Calculated properties

SnIn16Se8S15 in Cm, no. 8, (110) face by r2SCAN → surface energy 0.3 J/m2
Sn2Hf3C2 in P-3m1, no. 164 by r2SCAN → density 10.95 g/cm³, cohesive energy 6.59 eV/atom, states at Fermi level 0.20 per eV per atom
ordered Sn0.25Ge0.75 in P-4m2, no. 115 by r2SCAN → net moment 0.0 μB/atom
Yb6Cu22Zn in Fm-3m by r2SCAN → energy of formation -0.2 eV/atom
ZnCa2Li2GeAs4 in C2/m, no. 12 by r2SCAN → energy of formation -0.8 eV/atom
ZrHfScBa3O8F in Amm2, no. 38 by HSE06 (on a learned potential's structures, which DFT didn't relax again where its forces were small, with any size correction from that potential's own relaxations, and in HSE06's lattice) (remark: here with no correction for the supercell's size) → migration barrier for interstitial H along the easiest path, by HSE06 0.54 eV
Pb2In3Cu3Pt2Hf5 in Cm, no. 8, v_Cu×, Cu-rich conditions by r2SCAN+rVV10 → defect formation energy 2.0 eV
MoO3 in Pc, no. 7 by r2SCAN → shear modulus 30 GPa, Young's modulus 81 GPa
Ti3Y2O7S2 in Amm2, no. 38 by HSE06 → net moment 0.0 μB/atom
IrCoSi2 in P21/m, no. 11, (011) face, slab: large by r2SCAN → adsorption energy of H2O by r2SCAN -0.66 eV, adsorption energy of NH3 by r2SCAN -1.23 eV, adsorption energy of H2O less that of NH3 by r2SCAN 0.56 eV
Al2S3 in C2/m, (100) surface by DD-RSH-CAM, as a correction to r2SCAN → ionisation energy by DD-RSH-CAM at the most stable face 7.10 eV, electron affinity by DD-RSH-CAM 3.97 eV
LiSrAlN2 in P21/c by an estimate of Ce³⁺'s light (PBEsol ΔSCF and a learned potential's force constants) → estimated Stokes shift of Ce³⁺ 0.22 eV, estimated width of each of Ce³⁺'s two emission bands at 300 K 199 meV
NbZrSrBaO6 in P-3, no. 147 by r2SCAN → density 5.70 g/cm³, cohesive energy 6.53 eV/atom
Ru8CuAl in P2/m by r2SCAN → density 11.12 g/cm³, energy above competing phases 89 meV/atom, cohesive energy 5.84 eV/atom, states at Fermi level 0.63 per eV per atom
Ga2HgSe2 in R-3m, no. 166 by r2SCAN+rVV10 → volume 26 Å³/atom
ScBe3N3 in R-3, no. 148 by r2SCAN → volume 8 Å³/atom
Cs5As3O10 in C2/c, no. 15 by r2SCAN+rVV10 → bulk modulus 29 GPa
Cu4Pt3 in R-3m, no. 166 by r2SCAN → energy of formation -0.1 eV/atom
ZnBaAsF in P4/nmm, no. 129 by r2SCAN → volume 21 Å³/atom
CaGeO3 perovskite in Pnma, no. 62 by HSE06 → calculated least direct gap 3.96 eV, calculated band gap with spin-orbit coupling 3.89 eV
ZnAl in P63/mmc by r2SCAN+rVV10 → calculated band gap 0.0 eV
Ta3RhBa3Rb2O13 in Cmcm, no. 63 by r2SCAN+rVV10 → bulk modulus 128 GPa
PbCs2S3 in C2/m, no. 12, (010) face by r2SCAN → surface energy 0.1 J/m2
NiCuO2 in C2/m, no. 12, (100) face by r2SCAN → surface energy 0.8 J/m2